| formula | symmetry | theory | remark | result | experiment |
|---|---|---|---|---|---|
| InGa6As7 | I-4m2 | PBEsol | - | compression modulus 67 GPa | - |
| IrSiS | P2_1/c | r²SCAN+rVV10 | - | calculated Eg^dir 1.515 eV | - |
| Fe9AlZn2 | P-3m1 | MACE-MPA-0 (machine-learned potential) | - | compression modulus 156 GPa | - |
| YInSc2Te2 | P4mm | r²SCAN | - | average volume per atom 26.5 A^3/atom | - |
| InGa6P7 | Imm2 | vdW-DF2 | - | formation energy from the elements -0.38 eV atom⁻¹ | - |
| Pb2Se3 | R-3m | r²SCAN+rVV10 | - | lowest optical phonon frequency at Γ (imaginary shown as negative) 36.90 1/cm | - |
| strontium dioxide | Cmcm | LDA | without LO-TO splitting | highest optical phonon frequency at Γ 915 1/cm | SrO2 (I4/mmm): highest zone-centre phonon = 865 cm⁻¹ (powder, Raman) |
| TiTaSi2 | Immm | PBEsol | - | lowest optical phonon frequency at Γ (imaginary shown as negative) 58.48 1/cm; 300 K electron mean free path 4.602 nm | - |